{"formula": "GaAl5N5P", "sg": "R3", "xc": "PET-OMAD-S (machine-learned potential)", "bulk modulus [GPa]": 161}
{"formula": "Al4N3P", "sg": "P-43m", "xc": "GGA-PBEsol", "mean atomic volume [Å³/atom]": 12.6}
{"formula": "cubic C1 Zr2", "sg": "#227", "case": "lattice parameters set to Ti2C values", "xc": "rMS-RPBEl", "near-Fermi-level density of states (DOS, window half-width ≈ 0.4 eV) [states/eV per atom]": 0.551}
{"formula": "monoclinic C4 Ta1 Ti2 V1", "sg": "#10", "xc": "r²SCAN", "near-Fermi-level density of states (DOS, window half-width ≈ 0.2 eV) [states/eV per atom]": 0.363}
{"formula": "monoclinic Br2 Ca1 I4 Sb1 Tl1", "sg": "#5", "xc": "CAM-B3LYP", "calculated minimum direct band gap [eV]": 5.475}
{"formula": "rhombohedral Ag1 Rh1 Se2", "sg": "#166", "xc": "rSCAN", "mean atomic volume [Å³/atom]": 19.4}
{"formula": "monoclinic Ba1 Si2", "sg": "#12", "xc": "MS0", "mean atomic volume [Å³/atom]": 26.0, "experiment": "Ba1 Si2 (P-3m1): volume = 25.20 Å³/atom (diffraction)"}
{"formula": "orthorhombic Hg1 Se4 Zn3", "sg": "#38", "xc": "HISS+SOC", "calculated minimum direct band gap [eV]": 1.742}
{"formula": "monoclinic Co2 La2 Ni1 Rh1", "sg": "#12", "xc": "PBEsol+SOC", "near-Fermi-level density of states (DOS, window half-width ≈ 0.4 eV) [states/eV per atom]": 0.987, "maximum atom-resolved spin moment [Bohr magnetons]": 0.624, "maximum absolute m_orb over all atomic sites [Bohr magnetons]": 0.053}
{"formula": "monoclinic Ba1 Ca1 Fe1", "sg": "#11", "xc": "PET-OMat-S (machine-learned potential)", "mean atomic volume [Å³/atom]": 36.5}
{"formula": "tetragonal Al1 Mo1 Zn2", "sg": "#123", "xc": "HSE", "elastic Debye temperature θ_D [K]": 447.4}
{"formula": "orthorhombic H2 I1 Rb1 S1", "sg": "#51", "xc": "r²SCAN", "directionally averaged hole effective mass (harmonic mean) [m_e]": 1.569, "frequency of the highest optical mode at Γ in the computed cell [cm^-1]": 2538}
{"formula": "HfTiC2", "sg": "Pmmn", "xc": "PBEsol+DMFT", "maximum long-time d-shell magnetic moment in the paramagnetic phase [Bohr magnetons]": 0.000, "largest instantaneous d-shell magnetic moment [Bohr magnetons]": 1.475, "quasiparticle mass renormalization": 1.022}
{"formula": "trigonal Pt1 S3 Te1 Zr1", "sg": "#156", "xc": "rVV10", "lowest optical phonon frequency at Γ (imaginary shown as negative) [cm^-1]": 23.27}
{"formula": "rhombohedral Cd3 Se1 Te3 Zn1", "sg": "#160", "case": "-2.25% (10-10) biaxial strain", "xc": "HSE", "lowest optical phonon frequency at Γ (imaginary shown as negative) [cm^-1]": 23.66}
{"formula": "monoclinic Bi1 Ca1 S3", "sg": "#12", "xc": "GGA-PBEsol", "directionally averaged hole effective mass (harmonic mean) [m_e]": 0.381}
{"formula": "tetragonal In1 Sc2 Zr1", "sg": "#123", "xc": "DFT-LDA", "near-Fermi-level density of states (DOS, window half-width ≈ 0.2 eV) [states/eV per atom]": 1.017, "Fermi-surface average of v_F [10⁵ m/s]": 2.787}
{"formula": "ZnBr2", "sg": "P42/nmc", "xc": "rSCAN", "calculated band gap [eV]": 3.53}
{"formula": "monoclinic Cs1 Li2 Rb1 Se4 Zr1", "sg": "#3", "xc": "PET-OMAD-S+D3(BJ) (machine-learned potential)", "remark": "without LO-TO splitting", "highest optical phonon frequency at Γ [cm^-1]": 450}
{"formula": "TaVTi4Ga2", "sg": "I4/mmm", "case": "+2% biaxial strain in the (001) plane, other dimensions held", "xc": "GGA-PBEsol", "lowest optical phonon frequency at Γ (imaginary shown as negative) [cm^-1]": 70.28}
{"formula": "Ti2PdSi2", "sg": "P4/mbm", "xc": "HSE", "calculated band gap [eV]": 0.00}
{"formula": "orthorhombic Nb1 Ta1", "sg": "#65", "xc": "GGA-PBEsol", "near-Fermi-level density of states (DOS, window half-width ≈ 0.2 eV) [states/eV per atom]": 1.407, "Fermi-surface average of v_F [10⁵ m/s]": 5.392, "VRH shear modulus G [GPa]": 53.31, "polycrystalline Young's modulus (Hill) [GPa]": 146.6, "ν_H": 0.375, "polycrystalline longitudinal sound velocity [km/s]": 4.541}
{"formula": "tetragonal Ag1 Al2 Ba1 Ge1", "sg": "#107", "xc": "BEEF-vdW", "calculated band gap [eV]": 0.00}
{"formula": "LaRu2Cu2C", "sg": "P4/mmm", "xc": "PET-OMAD-S (machine-learned potential)", "remark": "without LO-TO splitting", "highest optical phonon frequency at Γ [cm^-1]": 479}
{"formula": "monoclinic O7 Sc2 V2", "sg": "#12", "xc": "HSE", "calculated band gap [eV]": 1.29}
{"formula": "AuCuGa2O4", "sg": "P-6m2", "case": "at 8 GPa", "xc": "GGA-PBEsol", "calculated minimum direct band gap [eV]": 1.607}
{"formula": "cubic Ba1 Fe1 O3", "sg": "#221", "case": "-1.5% (001) biaxial strain", "xc": "PBEsol+SOC", "net spin moment [Bohr magnetons per atom]": 0.69, "experiment": "unstrained Ba1 Fe1 O3 (cubic perovskite, Pm-3m): saturation moment per atom = 0.7 μB (powder, in a saturating field, magnetisation)"}
{"formula": "chalcopyrite AgGaTe2", "case": "-0.75% axial strain in the [110] direction", "xc": "GGA-PBEsol", "calculated band gap [eV]": 0.29, "experiment": "unstrained AgGaTe2 (chalcopyrite, I-42d): band gap = 1.32 eV (direct)"}
{"formula": "Nb2B3", "sg": "Imm2", "xc": "PBEsol+DMFT", "maximum long-time d-shell magnetic moment in the paramagnetic phase [Bohr magnetons]": 0.109, "largest instantaneous d-shell magnetic moment [Bohr magnetons]": 1.687, "quasiparticle mass renormalization": 1.070}
{"formula": "NbRhPtCu", "sg": "I-4m2", "xc": "GGA-PBEsol", "E_form [eV/atom]": -0.51}
{"formula": "Rb3KS2", "sg": "P-4m2", "xc": "PET-OMat-S (machine-learned potential)", "VRH shear modulus G [GPa]": 7.14, "polycrystalline Young's modulus (Hill) [GPa]": 18.67, "elastic modulus C11 [GPa]": 25.21, "elastic modulus C12 [GPa]": 13.83, "elastic modulus C13 [GPa]": 9.32, "elastic modulus C33 [GPa]": 29.74}
{"formula": "L21 Cu2ZnAl", "xc": "rSCAN", "mean atomic volume [Å³/atom]": 12.7}